{"formula": "KSbBr4", "sg": "C2/c", "xc": "r²SCAN+rVV10", "volume per atom [Å³ per atom]": 34.3}
{"formula": "Be5B", "sg": "P63/mmc", "xc": "r2SCAN meta-GGA", "volume per atom [Å³ per atom]": 7.6}
{"formula": "β-silver bismuth diselenide", "xc": "r2SCAN meta-GGA", "volume per atom [Å³ per atom]": 24.9, "expt.": "volume = 24.77 Å³/atom (diffraction)"}
{"formula": "GdNiB4", "sg": "Cmmm", "xc": "r2SCAN meta-GGA", "volume per atom [Å³ per atom]": 9.8}
{"formula": "NaBa3Ge4", "sg": "Pmm2", "xc": "r2SCAN meta-GGA", "volume per atom [Å³ per atom]": 31.6}
{"formula": "hexagonal graphite (carbon)", "xc": "r²SCAN+rVV10", "volume per atom [Å³ per atom]": 8.7, "expt.": "volume = 8.82 Å³/atom (diffraction)"}
{"formula": "ICl3 (iodine(III) chloride)", "sg": "P-1", "xc": "r²SCAN+D4", "volume per atom [Å³ per atom]": 30.5, "expt.": "volume = 29.24 Å³/atom (123 K, diffraction)"}
{"formula": "Cs3TaTe4", "sg": "I-43m", "xc": "r²SCAN+rVV10", "volume per atom [Å³ per atom]": 46.8}
{"formula": "Na2ZnSiSe4", "sg": "I-42m", "xc": "r²SCAN+rVV10", "volume per atom [Å³ per atom]": 22.2}
{"formula": "AlPBr4Cl4", "sg": "F-43m", "xc": "r²SCAN+D4", "volume per atom [Å³ per atom]": 32.9}
{"formula": "MgPtSn", "sg": "R-3m", "xc": "r2SCAN meta-GGA", "volume per atom [Å³ per atom]": 21.1}
{"formula": "Li5La2Y", "sg": "P4/mmm", "xc": "r2SCAN meta-GGA", "volume per atom [Å³ per atom]": 27.3}
{"formula": "LaIrSn", "sg": "P-62m", "xc": "r2SCAN meta-GGA", "volume per atom [Å³ per atom]": 23.1}
{"formula": "Pb2PoTe", "sg": "R-3m", "xc": "r²SCAN+rVV10", "volume per atom [Å³ per atom]": 35.2}
{"formula": "Ag2Te3Se", "sg": "P-3m1", "xc": "DFT (PBEsol)", "volume per atom [Å³ per atom]": 24.4}
{"formula": "NaBiTe2", "sg": "R-3m", "xc": "HSE06 hybrid DFT", "volume per atom [Å³ per atom]": 32.8}